Simulation summary

Y3Fe7Ni2 (R-3m) / DFT-r2SCAN / V/N 15.5 Å3/atom
P2O5 (I213) / DFT-r2SCAN / V/N 17.4 Å3/atom; vs experiment: P2O5 (Pnma): volume 11.69 Å³/atom (diffraction)
orthorhombic SnMn₂O₄ (Cmmm, orthorhombic) / r²SCAN+U / V/N 12.8 Å3/atom
tetragonal Zr₄Sm₂SrF₂₄ (P4/mmm, tetragonal) / PBE0 / V/N 21.4 Å3/atom
tetragonal In₅CuSe₈ (P-42m, tetragonal) / r²SCAN+rVV10 / V/N 27.5 Å3/atom
rhombohedral SiHTe (R-3, rhombohedral) / DFT-r2SCAN / V/N 31.4 Å3/atom
Sr3Mn3Mo2O12 (P1) / r²SCAN+U / V/N 12.4 Å3/atom
cubic Br (Pm-3n, cubic) / r²SCAN+D3 / V/N 29.3 Å3/atom; vs experiment: Br (Cmce): volume 32.99 Å³/atom (170 K, diffraction)
rhombohedral ordered LiBr₀.₂₅Cl₀.₇₅ (R-3, rhombohedral) / DFT-PBE / V/N 20.8 Å3/atom
cubic SnHf₃N (Pm-3m, cubic) / r²SCAN+rVV10 / V/N 17.6 Å3/atom
triclinic MgNa₂Ge₅ (P1, triclinic) / DFT-r2SCAN / V/N 22.2 Å3/atom
tetragonal CrSbO₄ (P-42₁m, tetragonal) / r²SCAN+U / V/N 10.8 Å3/atom
zhangpeishanite (BaClF) / DFT-r2SCAN / V/N 23.4 Å3/atom; vs experiment: volume 23.56 Å³/atom (diffraction)
tetragonal V₇O₅ (I4/mmm, tetragonal) / DFT-r2SCAN / V/N 10.4 Å3/atom
Rb2KCdF5 (P4/mmm) / PBE0 / V/N 20.4 Å3/atom
tetragonal FeCoK₂O₄ (I-4, tetragonal) / r²SCAN+U / V/N 15.2 Å3/atom
tetragonal IrMgGe (P4/nmm, tetragonal) / DFT-r2SCAN / V/N 17.2 Å3/atom
Mn7Fe2O10 (P2) / r²SCAN+U / V/N 13.6 Å3/atom
tetragonal Ir₄EuSi₃ (P4/mmm, tetragonal) / DFT-PBE / V/N 16.4 Å3/atom
cubic ReW₃ (Pm-3n, cubic) / DFT-r2SCAN / V/N 15.8 Å3/atom
trigonal Nb₃SI₇ (P3m1, trigonal) / r²SCAN+D3 / V/N 30.8 Å3/atom
orthorhombic AlYSi (Cmcm, orthorhombic) / DFT-PBE / V/N 19.7 Å3/atom; vs experiment: volume 19.57 Å³/atom (diffraction)
hexagonal Li₂B₃C₃ (P6₃/mcm, hexagonal) / DFT-PBE / V/N 8.6 Å3/atom
KB5C (P4/mmm) / DFT-r2SCAN / V/N 10.0 Å3/atom
orthorhombic Cu₄AsTe₃ (Cmm2, orthorhombic) / DFT-PBEsol / V/N 20.5 Å3/atom
Ruddlesden-Popper Zr₂Ba₃S₇ (I4/mmm, tetragonal) / DFT-PBE / V/N 27.1 Å3/atom; vs experiment: volume 26.55 Å³/atom (295 K, diffraction)
triclinic CaSiO₄H₃Cl (P1, triclinic) / r²SCAN+rVV10 / V/N 12.0 Å3/atom
hexagonal AlRu₃Ti₃Ge₂ (P-62m, hexagonal) / DFT-r2SCAN / V/N 14.5 Å3/atom
orthorhombic SnPtLa (Imm2, orthorhombic) / DFT-r2SCAN / V/N 24.6 Å3/atom; vs experiment: SnPtLa (Pnma): volume 23.63 Å³/atom (diffraction)
trigonal Y₂CF₂ (P-3m1, trigonal) / DFT-PBE / V/N 15.0 Å3/atom
trigonal Bi₂Mg₂Ca (P-3m1, trigonal) / HSE06+D3 / V/N 28.2 Å3/atom; vs experiment: volume 29.57 Å³/atom (173 K, diffraction)
monoclinic RhLa₂Ge₂ (C2/m, monoclinic) / DFT-PBE / V/N 24.5 Å3/atom